HfZrBr₄Cl₄ [P2] | PBE+D3(BJ) (remark: doubtful) | effective mass of electrons: 4.28 m_e
gallium monoselenide, mercury atom occupying a gallium lattice site in a sheet, with 5.56% mercury and -1% equibiaxial strain in the sheet plane | PBEsol+D3(BJ) (remark: doubtful: the moment doesn't fit the electron count, so bands are partly filled on this k-mesh) | net spin magnetisation per cell: 0.790 μB | highest spin magnetic moment among all atomic sites: 0.056 μB
CoCuGaAs [Pmn2₁] | DFT-r2SCAN | mean density of states in a window of roughly ±0.2 eV centred on EF: 0.357 states/eV per atom
BaSrCd₄P₄ [C2/m] | DFT-PBE (remark: doubtful: it includes the strain energy of another functional's geometry) | enthalpy of mixing ΔH_mix from the P3̄m1 end members BaCd₂P₂ and SrCd₂P₂: 4.189 meV atom⁻¹
AgCuAl2 [P-6m2], (11-20) surface, 7.1 Å film | DFT-PBE | work function φ: 4.29 eV
ThCr2Si2-type ScCo₂Si₂, platinum atom occupying a cobalt lattice site, site fraction 1/10 | DFT-PBEsol | mean density of states in a window of roughly ±0.4 eV centred on EF: 0.556 states/eV per atom
hexagonal tungsten silicide [P6₄22], (0001) surface plane, 11.1 Å thick film | DFT-PBE | surface energy: 1.91 J m⁻²
Pb₂Sn₄Se₃Te₃ [P2/m], indium atom occupying a tin lattice site (site 2 of 2), site fraction 1/8 | PET-OMAD-S (machine-learned potential) | substitution energy E_sub: 0.05 eV
YNbPd [I4mm], (110) surface plane, 11.4 Å thick film | DFT-PBEsol | work function φ: 3.59 eV
Pd₂GeSi [Pmn2₁] | DFT-PBEsol | mean density of states in a window of roughly ±0.2 eV centred on EF: 0.251 states/eV per atom
SnSiGe₂ [Cm] | RPBE | mean density of states in a window of roughly ±0.4 eV centred on EF: 0.085 states/eV per atom
Sc4InN5 [I4/mmm], (110) surface, 6.8 Å film | revPBE | ionization energy: 3.51 eV
TaWMo [I4mm], titanium atom occupying a tantalum lattice site, site fraction 1/9 | DFT-r2SCAN | unit-cell edge length a: 3.189 Å | c: 9.646 Å | mean distance between the dopant and its 14 nearest neighbours: 2.956 Å | relative change in volume per atom: -0.445 %
WMoS₂Se₂ [P6̄m2], scandium atom occupying a molybdenum lattice site, site fraction 1/4 | r2SCAN+rVV10 (remark: doubtful: it includes the strain energy of another functional's geometry) | substitution energy E_sub: -0.06 eV
Li₄SrN₂ [I4₁/amd], (110) surface plane, 5.4 Å thick film | vdW-DF-cx | ionization energy: 2.37 eV
Y₂ScInN₄ [R3̄m] | HSEsol | calculated lowest direct band-gap energy E_dir: 2.482 eV
AlB2-type scandium diboride | revPBE | mean density of states in a window of roughly ±0.4 eV centred on EF: 0.298 states/eV per atom
NaLiH₄O₂Cl₂ [Cmcm] | DFT-r2SCAN (remark: doubtful: the cell and its end members may not have kept one structure) | enthalpy of mixing ΔH_mix from the Cmcm end members LiH₂OCl and NaH₂OCl: 4.449 meV atom⁻¹
ZrTa2Si9C12 [P31m] | GFN1-xTB (tight binding) | average volume per atom: 12.1 A^3/atom
wurtzite magnesium telluride, (101̄0) surface plane, 8.0 Å thick film | HSE06@PBE | EA: 3.09 eV
Y₇ScIn₄N₁₂ [I4/mmm] | MACE-MPA-0+D3(BJ) (machine-learned potential) | isotropic shear modulus μ (Hill approximation): 106.0 GPa | Hill Young's modulus EH: 259.9 GPa | highest Gamma-point phonon wavenumber of the calculated cell: 534.6 1/cm | enthalpy of mixing ΔH_mix from the P4/mmm end members Sc₂InN₃ and Y₂InN₃: 13.72 meV atom⁻¹ | νH: 0.226 | longitudinal wave speed cL in a polycrystal: 6.769 km/s
Ge₄Si [R3̄m], aluminum atom occupying a silicon lattice site, site fraction 1/14 | DFT-r2SCAN (remark: doubtful) | substitution energy E_sub: 0.09 eV
Hf₃ZrTi₄Si₈ [Pm] | DFT-PBEsol | unit-cell edge length a: 6.689 Å | b-axis length: 3.692 Å | c: 10.18 Å
TiNbAl₄ [Amm2], (010) surface plane, 7.8 Å thick film | DFT-PBE | mean density of states in a window of roughly ±0.2 eV centred on EF: 0.693 states/eV per atom
InAl₂AsSb₂ [I4̄m2] | MACE-MPA-0 (machine-learned potential) | average volume per atom: 29.3 A^3/atom
IrCuAl₄ [R3̄m] | DFT-PBE | single-crystal elastic constant C33: 182.6 GPa | single-crystal elastic constant C44: 42.54 GPa | νH: 0.323 | longitudinal wave speed cL in a polycrystal: 5.278 km/s | S-wave velocity of the polycrystalline material: 2.698 km/s | θD from the mean sound velocity: 351.9 K
In₂Ga₃AlN₆ [Cm] | DFT-PBE | calculated band-gap energy: 1.14 eV
Ba₃B₆Sn₂O₁₆ [P1̄] | MACE-MPA-0 (machine-learned potential) | average volume per atom: 13.0 A^3/atom
vacancy-ordered double perovskite dicesium tin hexaiodide | PBE0@PBE | calculated band-gap energy: 1.70 eV
C40 tantalum digermanide | PET-OMAD-S (machine-learned potential) | average volume per atom: 15.8 A^3/atom [experiment: volume 15.79 Å³/atom (diffraction)]
YScInN3 [Imm2], (010) surface, 4.7 Å film | DFT (LDA) (remark: doubtful: it includes the strain energy of another functional's geometry) | surface energy: 1.14 J m⁻²
Ti₂PtPdSi₂ [Pmn2₁], (100) surface plane, 3.8 Å thick film | DFT-r2SCAN | avg. NN distance rNN: 2.495 Å | slab thickness between the outermost nuclei: 2.739 Å | minimum nearest-neighbour distance: 2.425 Å